formula & symmetry & experiment & theory & result \\
\hline
Al$_{3}$SrLiN$_{4}$ & P-1, triclinic & - & r2SCAN & formation energy per atom -1.37 eV/atom \\
Ca4Mg[B4O6(OH)6](CO3)2 & C2/m & volume = 9.28 Å³/atom (diffraction) & r2SCAN+rVV10 & mean atomic volume 9.2 Å^3/atom \\
GaCu$_{5}$Zr$_{6}$ & Immm, orthorhombic & - & r2SCAN & average QTAIM atomic volume of Zr 15.9 Å³; average QTAIM atomic volume of Cu 18.9 Å³; average QTAIM atomic volume of Ga 21.6 Å³ \\
ordered TiTe$_{0.5}$S$_{1.5}$ & Pm, monoclinic & - & HSE06 & calculated bandgap 0.00 eV \\
Rh$_{5}$Sc$_{2}$B$_{2}$Sb & P4/mbm, tetragonal & - & r2SCAN & Sc 3d orbital occupancy per atom 1.7; DOS-weighted average of E − E$_{F}$ over occupied Sc 3d states -3.11 eV; Rh 4d orbital occupancy per atom 8.3; DOS-weighted average of E − E$_{F}$ over occupied Rh 4d states -3.48 eV; B 2p orbital occupancy per atom 2.5; DOS-weighted average of E − E$_{F}$ over occupied B 2p states -4.61 eV \\
Al$_{2}$Mg$_{15}$Ba$_{2}$ & R-3m, rhombohedral & - & r2SCAN & imaginary dielectric function ε$_{2}$ (interband only) at 3 eV 6.1; imaginary dielectric function ε$_{2}$ (interband only) at 5 eV 1.3 \\
Sn$_{3}$AlPd$_{4}$La$_{2}$ & P-4m2, tetragonal & - & r2SCAN & nearest-neighbour bond length d(Pd–Al) 2.62 Å; nearest-neighbour bond length d(Pd–Sn) 2.62 Å; nearest-neighbour bond length d(La–Sn) 3.45 Å \\
NpO$_{2}$Br$_{2}$ & I4/mmm, tetragonal & - & r2SCAN+rVV10 & electric field gradient V$_{zz}$ at O 4.80 ×10²¹ V/m²; O quadrupolar asymmetry parameter η$_{Q}$ 0.35; O NQCC (absolute value) 2.97 MHz; highest O NQR frequency 0.871 MHz; electric field gradient V$_{zz}$ at Br 19.1 ×10²¹ V/m²; Br quadrupolar asymmetry parameter η$_{Q}$ 0.00 \\